O₇Te₂Y₂ in P2/c / r²SCAN / volume: 15 Å³/atom
BiCsPb₂S₂Se₂ in R-3m / r2SCAN+rVV10 / density: 6.76 g/cm³ / energy above competing phases: 5 meV/atom / cohesive energy: 3.43 eV/atom
ScMgNi4 in F-43m / r²SCAN / energy of formation: -0.4 eV/atom
HgI₃Li in P1 / r2SCAN+rVV10 / energy of formation: -0.7 eV/atom
CuFeS2 in I-42d / r²SCAN / volume: 18 Å³/atom; vs expt.: volume = 18.22 Å³/atom (diffraction)
Co₃₂Fe₁₃Li₃P₂Sn₁₄ in P-4m2 / r²SCAN / bulk modulus: 174 GPa
Ga₂La₃Se₇ in P2₁ / r2SCAN+rVV10 / volume: 26 Å³/atom
La8Ta7PO32 in P1, (100) surface / r²SCAN / surface energy: 0.8 J/m2
vaterite-type YBO3 in C2/c, carriers: electrons / HSE06 / least vertical distance from the electrons' band to the next, near its edge, in HSE06, up to 5 eV: 0.11 eV
Cs₈In₂Na₂OS₇ in P1 / r2SCAN+rVV10 / bulk modulus: 22 GPa
Se₄SrY₂ in Pnma / the study of doping limits (r2SCAN+rVV10, against HSE06's band edges) / n-type doping limit below the conduction-band bottom: -0.52 eV / p-type doping limit above the valence-band top: -0.10 eV / lower doping limit: -0.52 eV
MgRu₇Ti₆ in R-3, (21-34) facet / r²SCAN / surface energy: 2.8 J/m2
CsCu₂S₂ in I4/mmm / r²SCAN / net moment: 0.0 μB/atom
C₃Ta₂W in P-3m1, (10-13) facet / r²SCAN / work function: 3.8 eV
Mg11Cd6Zn12GeSe30 in P1 / HSEsol / net moment: 0.0 μB/atom
Cd₇Hg₈O₁₆Pd in P-1, (12-2) facet / r²SCAN / surface energy: 0.3 J/m2
Ta6Ir2Pt5Sn7 in C2, element: Pt / r2SCAN, initial state alone / mean initial-state estimate of the Pt 4f7/2 binding energy: 71.68 eV / range of the initial-state estimates of Pt 4f7/2 over the sites: 0.45 eV
CaIn2O4 in Fd-3m, (331) surface / r²SCAN (remark: may be polar) / surface energy: 1.4 J/m2
Na2ScGaSe4 in P2/m / HSE06 / volume: 24 Å³/atom
zirconium(IV) chloride in P2₁2₁2 / HSE06 / calculated band gap: 3.8 eV
AuSc15Ge8Se32 in C2/m / r2SCAN+rVV10 / net moment: 0.0 μB/atom
B₂Fe₃O₆ in Pnnm / r²SCAN / volume: 10 Å³/atom
Ba5Sn4O13 in I4/mmm / HSE06 / calculated band gap: 2.9 eV
Cd₃CuGdHg₇Se₈Te₄ in P1 / r2SCAN+rVV10 (remark: the magnetic order is undecided) / largest atomic moment: 7.00 μB / magnetisation: 0.11 T / lead of parallel spins over the best other order: 0.0 meV per magnetic atom